Simulation summary

Q: What does HSE06 hybrid DFT give for CsKGa2Pb2 in P4mm?
A: The calculated band-gap energy is 0.00 eV.

Task: estimate the SOGGA result for Hf2ReS3Se3 in Cm.
Answer: DOS near EF (about ±0.2 eV) 0.242 states/eV per atom

Q: What does GW (G₀W₀@r2SCAN) give for Rb2AsSnH in P21/m?
A: The calculated lowest direct band-gap energy E_dir is 1.504 eV.

Q: What does SCAN give for Ag2LiSbCl6 in R3?
A: The enthalpy of formation is -1.02 eV atom⁻¹.

Q: What does GGA-PBEsol give for W4Zr5 in I4/mmm?
A: The V/N is 18.9 Å^3/atom.

Q: What does r2SCAN meta-GGA give for CoFe2B2 in P4/mbm?
A: The DOS near EF (about ±0.2 eV) is 0.484 states/eV per atom, the spin polarisation of the electronic states near the Fermi level is -45.52 % and the maximum site-projected spin moment is 2.426 Bohr magnetons.

Q: What does HSE06 hybrid DFT give for Y2AuMg in Fm-3m (+2% biaxial strain in the (111) plane)?
A: The calculated band-gap energy is 0.00 eV.

Q: What does GGA-PBEsol give for Co2Pb3 in P-4c2?
A: The D_calc is 12.54 g/cm3, the mean NN distance is 2.620 Å, the cell parameter a is 6.234 Å, the c lattice constant is 10.08 Å and the average Pb-site bond length (first coordination sphere) is 2.661 Å.

Task: estimate the r2SCAN+SOC result for AlFe2Si in P4/mmm.
Answer: DOS near EF (about ±0.2 eV) 0.837 states/eV per atom

Task: estimate the GGA-PBEsol result for W5Nb4 in I4/mmm (+2.4% uniaxial strain along [110]).
Answer: V/N 16.5 Å^3/atom

Q: What does optB88-vdW give for SnAuSb in F-43m (remark: without LO-TO splitting)?
A: The highest Γ-point phonon frequency is 93 cm⁻¹.

Task: estimate the HSE06 hybrid DFT result for molybdenum in P6/mmm.
Answer: calculated band-gap energy 0.00 eV
As measured, Mo (phase not stated) has a band gap of 0 eV (a metal, no gap).

Task: estimate the MACE-MPA-0 (machine-learned potential) result for SnGaPt2Ca in P4/nmm.
Answer: V/N 21.2 Å^3/atom

Task: estimate the SCAN+rVV10 result for In6PAs5 in R3 (remark: doubtful: it includes the strain energy of another functional's geometry).
Answer: enthalpy of formation -0.29 eV atom⁻¹

Task: estimate the DFT-LDA result for ZnPbMg2Se4 in Pm.
Answer: enthalpy of formation -0.79 eV atom⁻¹

Task: estimate the r2SCAN meta-GGA result for VLuF6 in Fm-3m.
Answer: cell parameter a 8.138 Å, D_calc 4.189 g/cm3 and mean NN distance 1.960 Å

Task: estimate the HSE06 hybrid DFT result for AlAu2BSe4 in I-4.
Answer: V/N 21.4 Å^3/atom

Q: What does WC give for HgAuCsTe2 in Cmme (remark: doubtful: it relaxed to a cell whose proportions differ from the given one's by over 8%)?
A: The V/N is 33.0 Å^3/atom.

Task: estimate the PET-OMat-S (machine-learned potential) result for Sc4CPb2 in I4/mmm.
Answer: frequency of the lowest Γ-point optical mode (negative values denote imaginary frequencies) 69.11 cm⁻¹

Task: estimate the HSE06 hybrid DFT result for LaIrPd in Imma.
Answer: frequency of the lowest Γ-point optical mode (negative values denote imaginary frequencies) 38.56 cm⁻¹

Q: What does r2SCAN meta-GGA give for Sn2CuNi8Bi in P3m1?
A: The D_calc is 10.37 g/cm3, the mean NN distance is 2.532 Å, the cell parameter a is 4.192 Å, the c lattice constant is 10.31 Å and the mean bond length between the Bi site and its 8 nearest neighbours is 2.583 Å.

Q: What does HSE06 hybrid DFT give for Li5NI2 in Immm?
A: The enthalpy of formation is -0.93 eV atom⁻¹.

Q: What does AM05 give for Al6AgNiRu2 in Amm2 (remark: doubtful: it includes the strain energy of another functional's geometry)?
A: The enthalpy of formation is -0.46 eV atom⁻¹.

Q: What does PET-OMat-S (machine-learned potential) give for BiIn4As2 in P1?
A: The V/N is 29.9 Å^3/atom.

Task: estimate the RS-DDH+SOC result for C6H12Te2 in P-1 (on the lattice of C6H12Se2).
Answer: calculated band-gap energy 2.38 eV

Q: What does r2SCAN meta-GGA give for Mo8Ta in I4/mmm (+0.5% biaxial strain in the (100) plane)?
A: The c lattice constant is 3.187 Å, the D_calc is 10.92 g/cm3, the mean NN distance is 2.727 Å, the minimum first-shell coordination distance d_min of Ta is 2.777 Å, the longest Ta bond length in the first coordination shell is 2.777 Å and the perpendicular strain ε⊥ along the (100) normal is -0.338 %.

Q: What does PBEsol+DMFT give for NiHf3C in Cmcm?
A: The max. long-lived d moment (PM state) is 0.047 Bohr magnetons, the max. d-shell μ_inst is 1.057 Bohr magnetons and the m*/m_band is 1.064.

Task: estimate the WC result for RuNiSi in P4/nmm.
Answer: total magnetic moment per atom 0.25 μ_B/atom

Q: What does HSE06 hybrid DFT give for GaZn2Y3 in P-3m1?
A: The DOS near EF (about ±0.2 eV) is 0.589 states/eV per atom, the Hill-averaged shear modulus GH is 39.06 GPa, the Young's modulus (Voigt–Reuss–Hill average) is 97.71 GPa, the elastic modulus C11 is 131.9 GPa, the elastic modulus C12 is 39.90 GPa and the elastic modulus C13 is 27.07 GPa.

Task: estimate the SevenNet-0+D3(BJ) (machine-learned potential) result for beta-acetonitrile (C2H3N) in Cmc21 (at 2 GPa).
Answer: V/N 8.4 Å^3/atom
In the lab, C2H3N (Cmc21) at ambient pressure shows a volume of 10.74 Å³/atom (206 K, diffraction).

Task: estimate the PET-OMat-S (machine-learned potential) result for TaMg2O3 in P-3m1.
Answer: elastic modulus C44 129.9 GPa, isotropic Poisson ratio (VRH) 0.227, polycrystalline longitudinal sound velocity 6.757 km s⁻¹, aggregate shear-wave velocity VS 4.016 km s⁻¹ and θD^el 614.7 K

Q: What does GGA-PBEsol give for MnPt2Co in I4/mmm (remark: not the ground state)?
A: The V/N is 13.3 Å^3/atom.